Crystal, Symmetry, Theory, Remark, Result, experiment
Hf3NbPb2C2, "P3m1, #156", r2SCAN, -, volume 17.6 Å³ per atom, -
GaAsO4, "I-42m, #121", r2SCAN, -, volume 12.5 Å³ per atom, "GaAsO4 (P3121): volume = 13.61 Å³/atom (173 K, diffraction)"
CaFeZnAs2, "P21/c, #14", r2SCAN, -, largest atomic moment 3.15 μB; magnetisation 0.00 T; lead of parallel spins over the best other order -101 meV per magnetic atom, -
YZnSb, "P63/mmc, #194", "r²SCAN, from the optical spectrum", -, plasma energy of the free electrons 3.06 eV, -
Li3Ag3In2, "R3m, #160", r2SCAN, -, formation energy -0.26 eV per atom, -
NH2F7, "Cmm2, #35", the Bethe-Salpeter equation (on r²SCAN's bands), -, binding energy of the lowest singlet exciton by the Bethe-Salpeter equation 2.050 eV; height of the first bright exciton above the lowest singlet 454 meV; total oscillator strength of the first bright exciton 0.15 per nm³, -
KSc(SO4)2, "C2/m, #12", r2SCAN, -, formation energy -2.21 eV per atom, -
PSeBr, "P21/c, #14", HSE06, -, calculated band gap 2.65 eV, -
CrSeCl, "Pmma, #51", r²SCAN+rVV10, -, lead of parallel spins over the best other order -95 meV per magnetic atom, -
Tl2SrSe2, "R-3m, #166", r²SCAN+rVV10, -, mean hole mass within the layers 0.46 mₑ, -
Hg2CdCl4, "C2/m, #12", HSE06+D3, -, calculated least direct gap 3.83 eV; density 6.05 g/cm³; energy above competing phases 23 meV/atom, -
NaAs, "P21/c, #14", HSE06, -, calculated band gap 1.19 eV, -
W4SnB2, "I4/mcm, #140", r2SCAN, -, formation energy 0.40 eV per atom, -
KPd3IrTe5, R3m, "r²SCAN+rVV10, for the best-conducting or the mean polarisation", above a zero of ε1 at 0.83 eV that is too damped to count, energy of the lowest plasmon for the best-conducting or the mean polarisation 16.43 eV, -
Na2TaSbO6, "P21/m, #11", r2SCAN, -, density 6.42 g/cm³; energy above competing phases 14 meV/atom; cohesive energy 5.30 eV/atom, -
HfH, R-3m, PBEsol, -, formation energy -0.39 eV per atom, -